With GGA-PBEsol, we obtain for GeSi2C2Sn in Cm, #8 (-3% uniaxial strain along [001]) a volume per atom of 14.9 A^3/atom.
Calculations on LuPb2AsO6 in P4/mmm, #123 with PET-MAD-S 1.6 (machine-learned potential) yield a volume per atom of 13.4 A^3/atom.
With MEAM (force field), we obtain for NiCu4 in R-3m, #166 a volume per atom of 11.6 A^3/atom.
With r²SCAN, we obtain for K2TaNbO6 in Fm-3m, #225 a volume per atom of 12.9 A^3/atom.
Calculations on B1 AlSb with r2SCAN+D3(BJ) yield a volume per atom of 23.0 A^3/atom. As measured, AlSb (F-43m) has a volume of 28.86 Å³/atom (diffraction).
With PET-MAD-S 1.6 (machine-learned potential), we obtain for Ta5NbC6 in Pmmm, #47 (+1.5% biaxial strain in the (001) plane) a volume per atom of 11.3 A^3/atom.
Calculations on rutile SnO2 in P42/mnm, #136 (+1% uniaxial strain along [001]) with GGA-PBEsol yield a volume per atom of 12.2 A^3/atom. Measurements on unstrained SnO2 (P42/mnm) find a volume of 11.91 Å³/atom (diffraction).
With PET-MAD-S 1.6 (machine-learned potential), we obtain for LaAlO3 in I4/mcm, #140 (+1% uniaxial strain along [001]) a volume per atom of 10.8 A^3/atom. In the lab, unstrained LaAlO3 (Pm-3m) shows a volume of 11.08 Å³/atom (diffraction).
Calculations on low quartz (SiO2) (+1.5% uniaxial strain along [0001]) with BKS (force field) yield a volume per atom of 12.9 A^3/atom. Experiment gives unstrained SiO2 (P3121) a volume of 12.56 Å³/atom (diffraction).
With PET-OMat-S (machine-learned potential), we obtain for PtPdCo2Si4 in Pm, #6 a volume per atom of 13.5 A^3/atom.
With PET-OMAD-S+D3(BJ) (machine-learned potential), we obtain for In3GaSe3S in P3m1, #156 a volume per atom of 25.6 A^3/atom.
Calculations on Sn3SiO8 in P2/m, #10 with rigid-ion Morse (force field) yield a volume per atom of 11.0 A^3/atom.
With MACE-MPA-0 (machine-learned potential), we obtain for LaY3O6 in R32 (R3 order with 38% unlike pairs) a volume per atom of 15.6 A^3/atom.
With GGA-PBE, we obtain for Rb3TiF7 in P4/mbm, #127 (-0.5% biaxial strain in the (001) plane) a volume per atom of 18.8 A^3/atom. As measured, unstrained Rb3TiF7 (P4/mbm) has a volume of 18.28 Å³/atom (diffraction).
With GGA-PBE, we obtain for Nb3Mo3PtAl in R3, #146 (-2% uniaxial strain along [0001]) a volume per atom of 16.3 A^3/atom.
With GGA-PBEsol, we obtain for zinc-blende BeSe in F-43m a volume per atom of 16.9 A^3/atom.
With GGA-PBEsol, we obtain for Fe2CoPt in Pmmm, #47 a volume per atom of 12.2 A^3/atom.
With SCAN, we obtain for Pt2Pd2GeSn in Pmmm a volume per atom of 17.5 A^3/atom.
Calculations on Be15Cr6Pd8 in I-42m, #121 with GGA-PBE yield a volume per atom of 11.2 A^3/atom.
Calculations on Pb2ZrTiO6 in I4mm, #107 (-2.4% biaxial strain in the (001) plane) with GGA-PBEsol yield a volume per atom of 13.4 A^3/atom.
With SevenNet-0 (machine-learned potential), we obtain for TaVO5 in I4mm a volume per atom of 17.6 A^3/atom. In the lab, TaVO5 (Pnma) shows a volume of 16.19 Å³/atom (diffraction).
With PW91, we obtain for Sc4Os2InAl in Pmmm, #47 a volume per atom of 18.9 A^3/atom.
With PET-OMat-S (machine-learned potential), we obtain for InGa2Sb2As in P3m1 (at 6 GPa) a volume per atom of 27.0 A^3/atom.
With EAM (force field), we obtain for awaruite (FeNi3) (+1% uniaxial strain along [111]) a volume per atom of 10.4 A^3/atom. When unstrained FeNi3 (Pm-3m) is measured, the volume is 11.14 Å³/atom (diffraction).